| compound | space group | system | theory | remark | result | measured |
|---|---|---|---|---|---|---|
| Ag3Zn3InSn | Pm | - | SevenNet-0 (machine-learned potential) | - | bulk modulus K 60 GPa | - |
| PbSi5C6 | P3m1 | - | optB88-vdW | doubtful: it includes the strain energy of another functional's geometry | E_form 0.18 eV/atom | - |
| ZnGa6SiN8 | P-42m | +3.6% shear strain between [110] and [001] | AM05 | - | mh* (harmonic average over directions) 0.501 m₀ | - |
| ordered WS1.25Se0.75 | Pm | +2% biaxial strain in the (001) plane | PBE+D3(BJ) | - | CBM effective mass 0.48 m₀ | - |
| TiSiO4 | Cmmm | +1.6% biaxial strain in the (001) plane | SevenNet-0 (machine-learned potential) | - | ΔE vs. the undeformed cell 5.504 meV/atom; average of the two in-plane principal stresses (tension taken as positive) 5.762 GPa | - |
| Mo6InAs | Pm-3 | - | PET-OMAD-S (machine-learned potential) | - | modulus of rigidity (Hill average) 117.2 GPa; Young's modulus (Voigt–Reuss–Hill average) 301.4 GPa; elastic tensor component C11 442.8 GPa; elastic tensor component C12 129.6 GPa; elastic tensor component C44 96.43 GPa | - |
| Sr2TeSeO6 | Pm | - | GGA-PBEsol | doubtful | CBM effective mass 1.30 m₀ | - |
| TiMoS2Se2 | P3m1 | - | GFN1-xTB (tight binding) | doubtful: it relaxed to a cell whose proportions differ from the given one's by over 8% | volume per atom 18.7 Å3/atom | - |
| PtSi | Fm-3m | - | GGA-PBE | - | density of states within about 0.2 eV of the Fermi energy 0.436 states/eV per atom; average band velocity magnitude at EF 8.995 10⁵ m/s; ΔE relative to Pnma 347.2 meV/atom | - |
| AuTe2I | Pmma | -3% biaxial strain in the (001) plane, other dimensions held | GGA-PBEsol | doubtful | density of states within about 0.2 eV of the Fermi energy 0.122 states/eV per atom | - |
| NiMoP2 | P63/mmc | +2.4% uniaxial strain along [0001] | GGA-PBEsol | - | volume per atom 13.3 Å3/atom | - |
| PbO | - | freestanding sheet, +3% uniaxial strain in its plane, at right angles to a shortest lattice vector | rSCAN | - | computed minimum direct band gap 2.903 eV | - |
| Pd3Pt5 | I4/mmm | - | LDA | - | computed VBM–CBM gap 0.00 eV | - |
| ordered Ta0.5Nb0.5C | Cm | -1.5% uniaxial strain along [100] | GGA-PBE | - | longest C bond length in the first coordination shell 2.251 Å; average transverse strain 0.394 % | - |
| Ca2HfNbO6 | P4/mmm | - | GGA-PBE | - | E_form -3.05 eV/atom | - |
| ordered Mg0.5Zn0.5O | P3m1 | -2.4% uniaxial strain along [11-20] | GW (G₀W₀@PBE) | - | computed VBM–CBM gap 3.22 eV | Mg0.5Zn0.5O (alloy): band gap 4.5 eV (film) |
| AuAgSb3 | C2 | - | GGA-PBE | - | density of states within about 0.2 eV of the Fermi energy 0.451 states/eV per atom | - |
| ordered Sb0.5PAs0.5Ga | Imm2 | - | GGA-PBE | - | a-axis lattice constant 3.919 Å; lattice parameter b 14.11 Å; cell parameter along the c axis 5.169 Å; calculated density 4.626 g/cm^3; ⟨dNN⟩ 2.471 Å; min. P–1NN distance 2.361 Å | - |
| BaSrPb2O6 | Cmmm | - | GGA-PBE | - | E_form -1.66 eV/atom | - |
| BaCo2As2 | I4/mmm | on the lattice of SrCo2As2 | GGA-PBEsol | - | ⟨dNN⟩ 2.474 Å; mean distance between the barium site and the 22 closest atoms 3.520 Å | - |
| La4Ni3O10 | I4/mmm | -0.8% biaxial strain in the (001) plane | GGA-PBEsol | - | density of states within about 0.4 eV of the Fermi energy 0.232 states/eV per atom; ΔE vs. the undeformed cell 1.476 meV/atom; average of the two in-plane principal stresses (tension taken as positive) -2.681 GPa | - |
| Li2Ge5 | P4/mbm | - | PET-OMAD-S (machine-learned potential) | - | wavenumber of the lowest-lying optical phonon at the Brillouin zone centre (negative if imaginary) 27.80 cm-1 | - |
| ZnO | F-43m | at 3 GPa | PBE0@PBE | - | computed minimum direct band gap 3.089 eV | ZnO (zinc blende, F-43m) at ambient pressure: band gap 3.27 eV |
| KMnH3 | Pm-3m | - | PBE0 | - | net spin moment 0.00 μB per atom | - |
| Au2PbPBi | Amm2 | - | GGA-PBEsol | - | density of states within about 0.2 eV of the Fermi energy 0.416 states/eV per atom | - |
| RuPdSi4 | P4/mmm | - | GGA-PBE | - | volume per atom 15.7 Å3/atom | - |
| NiAgIn2 | C2/m | - | PET-OMat-S (machine-learned potential) | - | wavenumber of the lowest-lying optical phonon at the Brillouin zone centre (negative if imaginary) 30.71 cm-1 | - |
| ordered Si0.5Ge0.5 | P3m1 | +1% biaxial strain in the (0001) plane | Tersoff (force field) | without LO-TO splitting | top zone-centre optical mode 499 cm-1 | Si0.5Ge0.5 (diamond-type random alloy, Fd-3m): highest zone-centre phonon 490 cm⁻¹ (film, 300 K, Raman scattering) |
| BaCaZr2O6 | Cmmm | - | r2SCAN+D3(BJ) | - | ΔE relative to Imm2 36.81 meV/atom | - |
| SnWO5 | Cm | +0.75% biaxial strain in the (001) plane | GGA-PBEsol | doubtful | mh* (harmonic average over directions) 5.619 m₀ | - |
| fluorite-type SrCl2 | - | +1.5% shear strain between [110] and [001] | GGA-PBE | - | computed minimum direct band gap 5.515 eV | unstrained SrCl2 (Fm-3m): band gap 7.5 eV |
| K2NiF4-type K2MnF4 | - | +1% biaxial strain in the (001) plane, other dimensions held | SevenNet-l3i5+D3(BJ) (machine-learned potential) | - | ΔE vs. the undeformed cell 1.050 meV/atom; average of the two in-plane principal stresses (tension taken as positive) 0.962 GPa | - |